Within PBE, cubic BaTiO₃ (Pm-3m, cubic) (with the lattice vectors of SrTiO₃) is found to have a calculated bandgap energy of 1.83 eV. Experimentally, unstrained BaTiO3 (Pm-3m) has a band gap of 3.41 eV (thermal gap from high-temperature equilibrium conductivity (above 600 C), conductivity minimum vs PO2).

Within HSE06, vacancy-ordered double perovskite Cs₂TiCl₆ (with the lattice vectors of Cs₂ZrCl₆) is found to have a calculated bandgap energy of 3.63 eV. As measured, Cs2TiCl6 (Fm-3m) has an optical gap of 2.54 eV (film, optical absorption onset).

Within PBEsol0, rock-salt BaTe (Fm-3m) (+2.4% uniaxial strain along [001], other dimensions held) is found to have a calculated bandgap energy of 2.77 eV.

Within PBE, a 2D slab of MoZrSe₄ (with the lattice vectors of MoReSe₄) is found to have a calculated bandgap energy of 0.00 eV.

rhombohedral Al₂PAs (R3m, rhombohedral) (with the lattice vectors of Ga₂PAs) was studied in PBE0, where its calculated bandgap energy equals 2.79 eV.

trigonal W₃MoS₂Se₆ (P3m1, trigonal) ((0001) in-plane biaxial strain of +0.8%) was studied in HSE06@PBE, where its calculated bandgap energy equals 0.94 eV.

Within GW (G0W0@PBE), hexagonal Ga₂SeS (P-6m2, hexagonal) is found to have a calculated bandgap energy of 2.06 eV.

A 2D slab of Hf₃TiS₈ was studied in HSE06+D3(BJ), where its calculated bandgap energy equals 1.45 eV.

tetragonal B₂PN (P-4m2, tetragonal) was studied in HSE06, where its calculated bandgap energy equals 1.49 eV.

defect chalcopyrite CdGa₂Se₄ ((001) in-plane biaxial strain of +4.5%, no out-of-plane cell relaxation) was studied in mBJ, where its calculated bandgap energy equals 2.24 eV. Experimentally, unstrained CdGa2Se4 (I-4) has a band gap of 2.43 eV (single crystal, photoelectric measurements).

Within HSE06@PBE, cubic ZnO (F-43m, cubic) is found to have a calculated bandgap energy of 2.44 eV. Experiment gives it a band gap of 3.27 eV (zinc blende).

beta-Y₂Si₂O₇ ((100) in-plane biaxial strain of -0.75%) was studied in PBEsol, where its calculated bandgap energy equals 4.82 eV.

FeSi-type CoSi ((001) in-plane biaxial strain of +1%) was studied in PBEsol, where its calculated bandgap energy equals 0.00 eV.

hexagonal Ag₄SrCS (P-6m2, hexagonal) was studied in PBE, where its calculated bandgap energy equals 0.00 eV.

Within PBEsol, monoclinic PtPd₂NiSi₄ (Pm, monoclinic) ((001) in-plane biaxial strain of +3%, no out-of-plane cell relaxation) is found to have a calculated bandgap energy of 0.00 eV.

Within SCAN, monoclinic InGa₅As₃Sb₃ (Cm, monoclinic) is found to have a calculated bandgap energy of 0.00 eV.